DFT results

Formula	Space group	Method	B0 [GPa]	experiment
Sr2YPaO6	P2_1/c	r²SCAN	128	-
MgPd4	Cmmm	r²SCAN	151	-
La3As2Se	Immm	GGA-PBEsol	74	-
BaSrCaH4Cl2	I4mm	r²SCAN	41	-
NH4C2HO4N6	P21/c	r2SCAN+rVV10	26	-
Nb2S3	P-31m	GGA-PBEsol	64	-
Mn2ScTaO6	R3	r2SCAN+U	161	-
BaBiO3	Pnma	GGA-PBEsol	75	BaBiO3 (C2/m): bulk modulus 157 GPa (high-pressure X-ray diffraction)
InRe3N6	P6322	r²SCAN	206	-
BiNb3O10	P-1	r²SCAN	113	-
NaCl-type strontium telluride	-	r²SCAN	35	bulk modulus 40 GPa (powder, high-pressure X-ray diffraction)
GeSi3C4	P6_3mc	r²SCAN	218	-
NiMn2TiO6	R-3	r2SCAN+U	191	-
Ba2ZnGa2N4	P21/c	r²SCAN	78	-
La3GeTe2	P-3m1	r2SCAN+D4	57	-
Au5Al12Si	C2/m	r²SCAN	114	-
Zn4Ta2O9	C2/c	r²SCAN	159	-
PdSiSe	Pca2_1	r2SCAN+rVV10	121	-
HfZrN2	P4/mmm	r²SCAN	273	-
FeRh	P4/nmm	r²SCAN	205	-
CmTi2O6	C2/m	r2SCAN+U	142	-
CsHfTa16Bi2	P4mm	r2SCAN+rVV10	122	-
Li3CuGa4Si8O24	P1	r²SCAN	115	-
Pa3Si	Pm-3m	r²SCAN	116	-
TiRu2OsAl2	P4/mmm	r²SCAN	236	-
K2Pd3HfSe6	R-3m	r²SCAN	26	-
K3Cu3P2	R-3m	r2SCAN+rVV10	32	-
Th3CO4	R-3m	r²SCAN	182	-
InSb3O6(PO4)2	R-3m	r2SCAN+rVV10	142	-
CrTiO5	Cc	r²SCAN	44	-
Zr3B4C	R-3m	r²SCAN	236	-
GaNb7O12	P-1	r²SCAN	157	-